Simulation summary

PBE gives NaLiSe in F-43m (-2.25% biaxial strain in the (001) plane, other dimensions held) an average nearest-neighbor distance of 2.769 Å, a shortest Na–neighbor distance in the first coordination shell of 2.769 Å and a distance from sodium to the furthest atom in its first coordination sphere of 2.769 Å.

PBEsol predicts that VPtSi in F-43m has an electronic density of states near the Fermi level (within about 0.2 eV) of 0.792 states/eV per atom, a mean Fermi velocity ⟨vF⟩ of 1.698 10⁵ m/s, a spin polarisation of the electronic states near the Fermi level of 94.58 %, a Voigt–Reuss–Hill shear modulus of 51.44 GPa, an E_VRH of 141.4 GPa and a C11 of 228.7 GPa.

PBE gives CaGaGeH in P3m1 a volume of 18 Å³ per atom. In the lab, it shows a volume of 17.90 Å³/atom (diffraction).

MACE-MPA-0+D3(BJ) (machine-learned potential) predicts that MgZn5O6 in Cm (-2.4% uniaxial strain along [100]) has an elastic strain energy of 2.439 meV/atom and a longitudinal stress in uniaxial tension (+) or compression (−) of -2.607 GPa.

PBEsol gives a two-dimensional structure of Ti3SnS8 an average nearest-neighbor distance of 2.434 Å, an out-of-plane distance between the outermost atoms of 2.886 Å, an a-axis lattice constant of 6.905 Å and a mean Ti-site bond distance (CN = 6) of 2.425 Å.

PBE predicts that Ba3Hf2SnO9 in Pmmm (on the lattice of Ba3Ti2SnO9) has a computed smallest direct gap of 3.339 eV.

r²SCAN+SOC predicts that KLaNb2O6 in P4/mmm (+5.4% shear strain between [001] and [100]) has an electronic density of states near the Fermi level (within about 0.2 eV) of 0.288 states/eV per atom.

PET-OMAD-S (machine-learned potential) predicts that PbGe11 in P3m1 has a C44 of 26.25 GPa, a Poisson's ratio (Voigt–Reuss–Hill average) of 0.267, a polycrystalline longitudinal sound velocity of 4.133 km/s, a polycrystalline transverse sound velocity of 2.330 km/s and a ΘD (elastic) of 266.8 K.

PBE gives ordered Ba0.5Ca0.5Al3.5Ga0.5 in P2 an electronic density of states near the Fermi level (within about 0.2 eV) of 0.251 states/eV per atom.

SCAN predicts that GaInAsBi in P3m1 (on the lattice of GaInAsSb) has a computed band gap Eg of 0.0 eV.

GW (G0W0@LDA) predicts that HfSSe in P3m1 has a computed band gap Eg of 1.1 eV.

PBE gives Pb2TiSnO6 in Pmm2 (+1% uniaxial strain along [100]) a distance from lead to the furthest atom in its first coordination sphere of 2.906 Å and a mean lateral strain ε_lat of -0.562 %.

PBE gives Zr3Ta3C4 in P-3m1 (at 5 GPa) a computed band gap Eg of 0.0 eV.

PET-OMat-S (machine-learned potential) gives MnFe2Pd4Ni5 in Pmm2 (+1% biaxial strain in the (001) plane) a volume of 13 Å³ per atom.

PBEsol gives a two-dimensional structure of Bi2SeTe2 a CBM depth below vacuum of 4.6 eV.

PBE predicts that Sn2SiGe3 in P3m1 has an a-axis lattice constant of 4.221 Å, a c of 21.12 Å, a crystal density of 4.928 g/cm³ and an average nearest-neighbor distance of 2.552 Å.

PBE predicts that chalcopyrite CuGaSe2 in I-42d (at 3 GPa) has a computed smallest direct gap of 0.172 eV. As measured, CuGaSe2 (chalcopyrite, I-42d) at ambient pressure has a band gap of 1.7 eV (298 K).

r2SCAN gives Sc2InN3 in C2/m (C2/m order with 44% unlike pairs) a relative energy vs. the C2/m ordering with 50% heteroatomic pairs of -4.792 meV/atom.

PBE gives LaAlGe in I4_1md (remark: doubtful) an electronic density of states near the Fermi level (within about 0.2 eV) of 0.232 states/eV per atom.

PBEsol gives face-centered cubic Au an electronic density of states near the Fermi level (within about 0.2 eV) of 0.275 states/eV per atom, a mean Fermi velocity ⟨vF⟩ of 13.85 10⁵ m/s, a Voigt–Reuss–Hill shear modulus of 21.92 GPa, an E_VRH of 62.80 GPa, a C11 of 165.7 GPa and a C12 of 149.9 GPa. Measurements on it find a shear modulus of 28.5 GPa (fcc), a Young's modulus of 80 GPa, a C11 of 191 GPa (cubic, single crystal, 298 K, adiabatic) and a C12 of 157 GPa (single crystal, 298 K, adiabatic).

PBE gives a two-dimensional structure of ordered GeS0.5Se0.5 (-1% biaxial strain in its plane) an ionization potential of 4.6 eV.

LDA predicts that HgBe3S2Se2 in Pmm2 (remark: doubtful) has a hole effective mass (harmonic mean over directions) of 0.630 m0.

PBE predicts that TiVWGe6 in P2 (-2.4% uniaxial strain along [010]) has a distance from titanium to the furthest atom in its first coordination sphere of 2.874 Å and a mean lateral strain ε_lat of 0.528 %.

r²SCAN+D3(BJ) gives Ag6InSn in P4/mmm (-4.5% biaxial strain in the (001) plane) an electronic density of states near the Fermi level (within about 0.2 eV) of 0.281 states/eV per atom.